HoNi2B2C (I4/mmm): theory against experiment

Lattice constant c
- calculated, PBEsol: 10.34 Å
- measured: 10.528 Å (295 K, neutron diffraction)

C66
- calculated, r²SCAN: 145 GPa
- measured: 151.5 GPa (77 K, sound velocity)

C33
- calculated, r²SCAN: 289 GPa
- measured: 282 GPa (77 K, ultrasonic phase method)
- measured: 282.9 GPa (77 K, sound velocity)